Calculated properties

Compound  Space group  Theory  Remark  Result  lab value
YIG garnet  -  r²SCAN+rVV10  -  site-resolved spin magnetic moment of Fe 3.82 μ_B  ordered moment 3.75 μB (garnet, for Fe, octahedral (a) site, polarized neutron diffraction)
ferroselite (iron diselenide)  -  B3LYP  -  site-resolved spin magnetic moment of Fe 0.00 μ_B  -
L12-ordered Fe$_3$Pt  -  MS2  -  site-resolved spin magnetic moment of Fe 2.72 μ_B; site-resolved spin magnetic moment of Pt 0.11 μ_B  ordered moment 2.7 μB (for Fe), ordered moment 0.5 μB (ordered fcc, for Pt)
ε-iron monosilicide  -  RPBE  -  site-resolved spin magnetic moment of Fe 0.00 μ_B  -
BFeO$_4$Pb  Pnma, No. 62  vdW-DF3-opt2  -  site-resolved spin magnetic moment of Fe 3.38 μ_B  -
FePb$_4$S$_{14}$Sb$_6$  P2$_1$/c, No. 14  r²SCAN+D4  -  site-resolved spin magnetic moment of Fe 3.35 μ_B  -
brownmillerite dicalcium ferrite  -  r²SCANh  -  site-resolved spin magnetic moment of Fe 3.88 μ_B  ordered moment 4.5 μB (for Fe, 4.2 K)
Fe2Ge3  P-4c2  optB86b-vdW  -  site-resolved spin magnetic moment of Fe 0.00 μ_B  -
C$_3$Fe$_7$  Pnma, No. 62  r²SCAN+D3  -  site-resolved spin magnetic moment of Fe 2.43 μ_B  -
FeGe$_3$K$_2$Se$_8$  P2$_1$, No. 4  LAK  -  site-resolved spin magnetic moment of Fe 3.44 μ_B  -
Fe$_2$LuO$_4$  R$\bar{3}$m, No. 166  RPBE  -  site-resolved spin magnetic moment of Fe 3.42 μ_B  -
CuFeSe$_2$ (copper iron selenide)  P$\bar{4}$2m, No. 111  vdW-DF3-opt2  -  site-resolved spin magnetic moment of Fe 2.63 μ_B  -
siderite (FeCO3)  R-3c  PBE+D3  D3 may have made this false  site-resolved spin magnetic moment of Fe 3.36 μ_B  ordered moment 5 μB (calcite type, for Fe, neutron diffraction)
Al$_2$Fe$_3$Si$_4$  Cmcm, No. 63  DFT (PBE)  -  site-resolved spin magnetic moment of Fe 0.00 μ_B  -
FeSO$_4$ (ferrous sulfate)  Pnma, No. 62  r²SCAN+rVV10  -  site-resolved spin magnetic moment of Fe 3.38 μ_B  FeSO4 (CrVO4 type, Cmcm): ordered moment 4.1 μB (for Fe)
tetragonal diiron boride  I4/mcm, No. 140  HSEsol  -  site-resolved spin magnetic moment of Fe 2.75 μ_B  ordered moment 1.9 μB (tetragonal CuAl2-type, for Fe)